We ran HSE06@PBE on the (11-20) facet of HfZnSb₂ (R3m) (slab thickness = 4.5 Å) and found that its theoretical Eg is 1.19 eV.
We ran GGA-PBEsol on the (11-20) facet of Hg₂MgLi₄Ge (R3m) (slab thickness = 9.1 Å) and found that its theoretical Eg is 0.00 eV.
When the (10-10) facet of wurtzite GaSb (slab thickness = 3.7 Å) is calculated with HSE06@PBE, the theoretical Eg is 1.80 eV. When GaSb (P63mc) is measured, the band gap is 0.84 eV (nanostructure, monochromated valence EELS onset).
We ran HSE06@PBE on the (10-10) facet of wurtzite GaP (P6₃mc) (slab thickness = 13.3 Å) and found that its theoretical Eg is 2.03 eV. In the lab, GaP (P63mc) shows a band gap of 2.19 eV (nanostructure, film, 10 K, photoluminescence excitation).
We ran GGA-PBE on the (11-20) facet of ordered Sc₀.₅Al₀.₅N (P3m1) (slab thickness = 6.7 Å) and found that its theoretical Eg is 2.40 eV.
When the (11-20) facet of ordered CdS₀.₂₅Se₀.₂₅Te₀.₅ (R3m) (slab thickness = 11.0 Å) is calculated with GGA-PBEsol, the theoretical Eg is 1.18 eV.
We ran HSE06@PBE on the (001) facet of SnCdNa₂S₄ (I-42m) (slab thickness = 16.4 Å) and found that its theoretical Eg is 1.51 eV.
We ran HSEsol on the (11-20) facet of ordered InAs₀.₅Sb₀.₅ (P3m1) (slab thickness = 9.1 Å) and found that its theoretical Eg is 1.37 eV. When InAs0.5Sb0.5 (alloy, zinc blende, F-43m) is measured, the band gap is 0.11 eV (film, 5 K, magneto-infrared transmission).
When Sn₂AuPd₂Ag (P-3m1) is calculated with GGA-PBEsol, the theoretical Eg is 0.00 eV.
When ordered PbZr₀.₅Hf₀.₅O₃ (Pmm2) is calculated with GGA-PBEsol, the theoretical Eg is 2.09 eV.
When Ga3Al3As3SbP2 (P31m) is calculated with GGA-PBEsol, the theoretical Eg is 1.10 eV.
When the (010) surface of SnGe2SeTe2 (Cm) (10.4 Å film) is calculated with HSE06@PBE, the theoretical Eg is 0.69 eV.